## CoNiAl2 (Pmc21)
PET-OMat-S (machine-learned potential) results
volume: 12 Å³ per atom

## RhHgTlI6 (P312, no. 149)
revPBE0 results
calculated smallest direct gap: 2.690 eV
shear modulus (Hill average): 3.46 GPa
Young's modulus (Hill average): 9.45 GPa
elastic constant C11: 25.17 GPa
elastic constant C12: 16.87 GPa
elastic constant C13: 6.32 GPa

## Ga3AlZn4Y2 (C222, no. 21)
DFT-PBEsol results
density of states within about 0.4 eV of the Fermi level: 0.250 states/eV per atom
shear modulus (Hill average): 52.11 GPa
Young's modulus (Hill average): 130.6 GPa
highest zone-centre vibration of the computed cell: 300.2 cm⁻¹
energy of mixing from YZn2Ga2 and YZn2Al2 in the I4/mmm structure: -1.230 meV/atom
Poisson's ratio (Hill average): 0.253

## PbTlI3 (I4/mcm, no. 140)
DFT-HSE06 results
energy of formation: -0.8 eV per atom

## Ca3GeO (Imma, no. 74)
DFT-PBEsol results
lowest optical phonon at the zone centre (negative if imaginary): 11.19 cm⁻¹

## VCa2O4 (I4/mmm, no. 139)
DFT-PBEsol results
energy of formation: -2.9 eV per atom

## NbNiGe (F-43m)
DFT-r2SCAN results
density: 7.981 g/cm³
mean distance to the nearest neighbour: 2.474 Å
lattice constant a: 5.715 Å
mean distance from the Ge site to its 4 nearest neighbours: 2.474 Å

## Ba10CaLa (I4/mmm)
DFT-PBEsol results
lattice constant a: 6.626 Å
lattice constant c: 29.32 Å
density: 4.005 g/cm³
mean distance to the nearest neighbour: 4.071 Å

## Cd3ZnSSe2Te (P1, no. 1)
DFT-PBEsol results
density: 5.531 g/cm³
mean distance to the nearest neighbour: 2.482 Å
lattice constant a: 6.009 Å
lattice constant b: 6.016 Å
lattice constant c: 7.316 Å
mean distance from Zn to its 4 nearest neighbours: 2.467 Å

## ScFrSe2 (R-3m, no. 166), on the lattice of FrLuSe2
DFT-PBEsol results
lowest optical phonon at the zone centre (negative if imaginary): 46.28 cm⁻¹
mean electronic relative permittivity: 6.979
long-wavelength refractive index (mean over directions): 2.642
birefringence (extraordinary less ordinary index): -0.247

## TiNi2Si2 (I4/mmm)
DFT-HSE06 results
calculated band gap: 0.0 eV

## NbAl (C2/m)
r2SCAN+SOC results
volume: 17 Å³ per atom

## Pt3PdTi4Ge4 (P-43m, no. 215)
PET-OMat-S (machine-learned potential) results
volume: 18 Å³ per atom

## Sr2Ba2O3 (Cmm2, no. 35)
WC results
calculated band gap: 0.3 eV

## Cu3WTi4 (P4/mmm, no. 123)
DFT-r2SCAN results
elastic constant C13: 117.2 GPa
elastic constant C33: 186.9 GPa
elastic constant C44: 65.21 GPa
largest spin moment on one atom: 0.806 μB
Poisson's ratio (Hill average): 0.336
longitudinal speed of sound in a polycrystal: 5.269 km/s

## HgPbS2 (P3m1, no. 156), on the lattice of CdHgS2
DFT-r2SCAN results
remark: without LO-TO splitting
top optical phonon: 324 cm⁻¹

## Al4GaAs5 (I-4m2, no. 119)
DFT-r2SCAN results
lowest optical phonon at the zone centre (negative if imaginary): 70.09 cm⁻¹
mean electronic relative permittivity: 8.771
long-wavelength refractive index (mean over directions): 2.962

## V2SnO6 (C2/c, no. 15)
PET-OMAD-S (machine-learned potential) results
lowest optical phonon at the zone centre (negative if imaginary): 75.47 cm⁻¹

## CrY2N (R-3m, no. 166), -1.5% biaxial strain in the (0001) plane
DFT-r2SCAN results
strain normal to the (0001) plane: 0.649 %

## MnFe (Cmmm)
LDA (VWN) results
net moment: 0.0 μB per atom

## AlGa2P2Sb (Cm), +1% biaxial strain in the (100) plane
DFT-PBEsol results
energy relative to the unstrained cell: 2.105 meV/atom
mean in-plane stress, positive in tension: 1.484 GPa

## GaPd5Se (P4/mmm, no. 123)
DFT-PBEsol results
elastic constant C33: 199.8 GPa
elastic constant C44: 62.35 GPa
Poisson's ratio (Hill average): 0.367
longitudinal speed of sound in a polycrystal: 4.650 km/s
transverse speed of sound in a polycrystal: 2.128 km/s
elastic Debye temperature: 286.9 K

## PtMgPb3Te5 (R3m, no. 160)
PET-OMat-S (machine-learned potential) results
elastic constant C44: 23.42 GPa
Poisson's ratio (Hill average): 0.355
longitudinal speed of sound in a polycrystal: 2.844 km/s
transverse speed of sound in a polycrystal: 1.347 km/s
elastic Debye temperature: 144.9 K

## GaSb, -3% biaxial strain in the (110) plane
DFT-PBEsol results
remark: without LO-TO splitting
top optical phonon: 233 cm⁻¹
experiment: GaSb (F-43m): highest zone-centre phonon 226 cm⁻¹ (by Raman scattering, on a bulk sample)